Computed values

Task: estimate the r2SCAN meta-GGA result for BiCl9Cs3Sb (P3m1).
Answer: computed band gap 3.13 eV

Task: estimate the DFT (PBEsol) result for marcasite-type OsP2 (Pnnm) (+2% uniaxial strain along [100]).
Answer: computed band gap 0.67 eV
Experimentally, unstrained OsP2 (Pnnm) has a band gap of 1.13 eV (powder, 298 K, diffuse reflectance).

Q: What does r2SCAN meta-GGA give for LaYAl2O6 (R32) (+1.2% biaxial strain in the (0001) plane)?
A: The computed band gap is 5.11 eV.

Task: estimate the r2SCAN meta-GGA result for GST124 (R-3m) ((0001) in-plane biaxial strain of -0.5%).
Answer: computed band gap 0.00 eV

Q: What does HSE06 hybrid DFT give for FPV (Cmmm) (remark: not the ground state)?
A: The computed band gap is 0.00 eV.

Q: What does GW (G₀W₀@LDA) give for CuAu-ordered AlAs2Ga (P-4m2) ((001) in-plane biaxial strain of -1%)?
A: The computed band gap is 1.35 eV.

Task: estimate the DFT (PBE) result for α-vanadium(V) oxide.
Answer: computed band gap 1.86 eV
In the lab, it shows an optical gap of 2.47 eV (orthorhombic alpha-V2O5, powder, UV-Vis absorption).

Q: What does PBEsol+D3 give for Al2BiLuO6 (R3)?
A: The computed band gap is 2.90 eV.

Task: estimate the PBE0@PBE result for In2Na2S3 (C2/m) ((010) in-plane biaxial strain of +1.6%).
Answer: computed band gap 2.76 eV

Task: estimate the DFT (PBE) result for HfO6RuSr2 (I4/m) ((001) in-plane biaxial strain of +2%).
Answer: computed band gap 0.00 eV

Q: What does HSE06@PBE give for Al5GaP2Sb4 (Cm)?
A: The computed band gap is 1.06 eV.

Q: What does DFT (PBE) give for MnO4Pb (Cmmm)?
A: The computed band gap is 0.00 eV.

Task: estimate the DFT (PBE) result for GeNi2Si (Pmn21) ((001) in-plane biaxial strain of -1.5%).
Answer: computed band gap 0.00 eV

Task: estimate the r2SCAN meta-GGA result for AlMo (Cmmm) (lattice parameters set to WMo values).
Answer: computed band gap 0.00 eV

Q: What does LAK give for Lu2MoN2O2 (P-6m2) (under 2.5 GPa pressure)?
A: The computed band gap is 0.00 eV.

Q: What does AM05 give for Ag6SnZn (Pmm2) ((100) in-plane biaxial strain of -2.4%)?
A: The computed band gap is 0.00 eV.